Calculated properties

WC run on AgBiS2 (space group R-3m) finished: volume = 21.4 Å³ per atom; vs experimental value: AgBiS2 (P-3m1): volume 22.79 Å³/atom (diffraction)
DFT-LDA run on 1T-HfSe2 (space group P-3m1), -1% biaxial strain in the (0001) plane finished: volume = 22.8 Å³ per atom
PET-OMat-S (machine-learned potential) run on In2AlAs3 (space group I-4m2) finished: volume = 27.4 Å³ per atom
PET-MAD-S 1.6 (machine-learned potential) run on TiPdSi2 (space group Pmn21), +3% uniaxial strain along [100] finished: volume = 14.3 Å³ per atom
revPBE run on CsSnI2Br (space group P4/mmm) finished: volume = 49.2 Å³ per atom
DFT (PBEsol) run on Ag3Al (space group Fm-3m) finished: volume = 16.3 Å³ per atom
DFT (PBEsol) run on Mg4SnZnO6 (space group P2/m), at 2 GPa finished: volume = 10.4 Å³ per atom
PET-OMat-S (machine-learned potential) run on GeSi5C5Sn (space group P3m1), +0.5% biaxial strain in the (0001) plane finished: volume = 12.9 Å³ per atom